Calculated properties

Cu7PbSn [P4/nmm] by DFT-PBE → volume 16.1 Å³ per atom
VCo2Pt2 [R-3m] by DFT-r2SCAN → volume 13.3 Å³ per atom
AuCu3-type ThSn3 [Pm-3m] by DFT-r2SCAN → volume 26.7 Å³ per atom; vs experiment: volume 26.31 Å³/atom (diffraction)
Cs2MoF6 [I4/mmm] by r2SCAN+U → volume 21.1 Å³ per atom
SrMg2 [Fd-3m] by DFT-r2SCAN → volume 31.5 Å³ per atom; vs experiment: SrMg2 (P63/mmc): volume 31.40 Å³/atom (diffraction)
KMnAsO4 [R-3] by DFT-r2SCAN → volume 15.8 Å³ per atom
KCu4Cl5 [P21], no spin by DFT-r2SCAN → volume 21.8 Å³ per atom
Li2Sr2Ni2N3 [I4/mmm] by DFT-r2SCAN → volume 16.2 Å³ per atom
PtI4 [P3121] by r2SCAN+rVV10 → volume 36.3 Å³ per atom; vs experiment: PtI4 (Pbca): volume 34.80 Å³/atom (diffraction)
KFe2Se2 [I4/mmm] by DFT-PBEsol → volume 18.8 Å³ per atom
CsRbKP [P63mc] by DFT-r2SCAN → volume 40.2 Å³ per atom
AgScSe2 [Pnma] by r2SCAN+rVV10 → volume 21.4 Å³ per atom